DFT results

Cd₃ZnSTe₃ [#38] / LDA / theoretical energy of the lowest unoccupied state relative to the highest occupied state 0.045 eV
SrPb₂I₆ [#12] / HSE06 / harmonic mean of the directional hole effective masses 0.869 mₑ
RuIrPd(11-20) slab [#156], 5.4 Å thick / LDA / mean density of states in a window of roughly ±0.2 eV centred on EF 1.388 states/eV per atom
orthorhombic perovskite YInO₃ / LDA (remark: doubtful: it includes the strain energy of another functional's geometry) / ΔHf -2.83 eV per atom
Nb₇Mo [#123], neutral Nb vacancy (site 4 of 4), 32-atom simulation cell / PBEsol / mean density of states in a window of roughly ±0.4 eV centred on EF 1.249 states/eV per atom
hexagonal La2O3 [P-3m1], (10-11) surface, 11.8 Å film / HSE06 / mean nearest-neighbor separation 2.282 Å / geometric slab thickness excluding atomic radii 11.24 Å / minimum nearest-neighbour distance 2.185 Å
TiSn2S2Se4 [P-3m1], P substituting for Se (next to 3 Ti), 1 in 16 / r2SCAN+rVV10 (remark: doubtful: the moment doesn't fit the electron count, so bands are partly filled on this k-mesh) / theoretical energy of the lowest unoccupied state relative to the highest occupied state 0.000 eV
BeZnSeTe [#156] / HSE06 / theoretical Eg 2.40 eV
RuC₄O₄ [#72], B at the C position (site 1 of 2), 1 out of 16 / r2SCAN+rVV10 / energy of substitution -0.07 eV
SrAgCrTe3 [P21/m], (010) surface, 4.2 Å film / LDA / total magnetic moment per atom 0.50 μ_B/atom
Li₂CaI₄(110) slab [#12], 8.6 Å thick / TASK / ionization potential 6.92 eV
Ba₂HfO₄(001) slab [#139], 20.0 Å thick / HSE06@PBE (remark: doubtful: the cell, or its vacuum, may be too small for this result) / theoretical Eg 4.07 eV
LaYBi [P4/nmm] / BEEF-vdW (remark: doubtful: it includes the strain energy of another functional's geometry) / ΔHf -0.67 eV per atom
Al4Nb3C6 [R-3m], neutral Al-on-Nb antisite (site 1 of 2), 52-atom cell, from the pure elements / r2SCAN+SOC / E_f 2.22 eV
FeSi [Pm-3m], Os substituting for Fe, 6.25% Os / PBEsol / mean density of states in a window of roughly ±0.4 eV centred on EF 0.473 states/eV per atom
beta-MgMoO₄, Si at the Mg position (site 2 of 2), 1 out of 4 / optB88-vdW / theoretical largest energy gap near the Fermi level 3.046 eV / theoretical energy of the lowest unoccupied state relative to the highest occupied state 0.000 eV; vs experimental value: MgMoO4 (C2/m): optical gap = 4.97 eV (the energy at which the edge's Urbach tails converge, from 100 to 500 K, by optical absorption, on a single crystal)
SrMgGaGe2 [I-4m2] / HSE06 / theoretical Eg 0.00 eV
O1-NiO2 [P-3m1], Cu substituting for Ni, 1 in 9 / PBEsol / theoretical energy of the lowest unoccupied state relative to the highest occupied state 0.000 eV
GdRu4Sn6 [I-42m], (001) surface, 9.8 Å film / PBEsol / total magnetic moment per atom 0.66 μ_B/atom
Ba₂HgO₂Br₂ [#12], S at the Br position, 1 out of 8 / HSE06 / a-axis lattice constant 12.22 Å / unit-cell edge length b 4.292 Å / c lattice constant 8.361 Å / mean dopant–neighbour distance over the 18 closest atoms 3.886 Å / change in average atomic volume -0.147 %
Nb₈V₂Mo(100) slab [#12], 7.5 Å thick / HSE06 / mean density of states in a window of roughly ±0.2 eV centred on EF 0.923 states/eV per atom
MnZnFe₄O₈ [#216], Cd at the Fe position, 1 out of 8 / PBEsol / mean density of states in a window of roughly ±0.4 eV centred on EF 0.647 states/eV per atom / electron spin polarization in an energy window around EF -76.03 % / total spin magnetic moment of the cell 18 Bohr magnetons / largest local spin magnetic moment μ_spin 3.690 Bohr magnetons
SrThBr₆ [#51], nanosheet, 2 ML / rVV10 / harmonic mean of the directional hole effective masses 1.085 mₑ
HfPd₄Al₃ [#166] / PET-OMAD-S (machine-learned potential) / volume 15.1 Å³/atom
ZrVS₄(010) slab [#7], 6.0 Å thick / r2SCAN / total magnetic moment per atom 0.17 μ_B/atom
CrB-type VB [Cmcm], (100) surface, 7.5 Å film / HSE06 / mean density of states in a window of roughly ±0.2 eV centred on EF 0.429 states/eV per atom
β-TaNO(100) slab [#14], 4.9 Å thick / HSE06 / γ_surf 1.22 J/m2
LiH₃Se₂O₆ [#1], neutral interstitial Se, 72-atom simulation cell / DD-r2SCANH / theoretical largest energy gap near the Fermi level 6.054 eV / theoretical energy of the lowest unoccupied state relative to the highest occupied state 6.054 eV; vs experimental value: undoped LiH3Se2O6 (Pc): optical gap = 4.9 eV (single crystal, 298 K, approximate value, optical absorption edge)
chalcopyrite AgGaS₂, Bi at the Ag position, 25% Bi doping / r2SCAN (remark: doubtful: the moment doesn't fit the electron count, so bands are partly filled on this k-mesh) / total spin magnetic moment of the cell 0.925 Bohr magnetons / largest local spin magnetic moment μ_spin 0.303 Bohr magnetons
Ta₄TiPt₃ [#65] / HSE06 / theoretical Eg 0.00 eV
Cr₂Ag₂SbS₆(010) slab [#12], 10.7 Å thick / TM / total magnetic moment per atom 0.45 μ_B/atom
AgZn₄ [#71] / LDA / mean density of states in a window of roughly ±0.2 eV centred on EF 0.244 states/eV per atom